Computed values

Q: What does PBEsol give for Fe2 Pt1 (P-3m1) (at 5 GPa)?
A: The net spin moment is 2.0 Bohr magnetons per atom.

When CrFeCoGe (F-43m) is measured, the saturation moment per atom is 0.75 μB (polycrystal, 5 K, M(H) in a PPMS).
Q: What does r2SCAN+rVV10 give for quaternary Heusler CrFeCoGe (F-43m)?
A: The net spin moment is 0.8 Bohr magnetons per atom.

Task: estimate the HSE12 result for Ac1 Br1 Fe1 O6 (P312) (on the lattice of AcFeO6I) (remark: doubtful).
Answer: net spin moment 0.2 Bohr magnetons per atom

Task: estimate the PBEsol result for Co1 Li9 Mg2 O3 (P-3m1).
Answer: net spin moment 0.1 Bohr magnetons per atom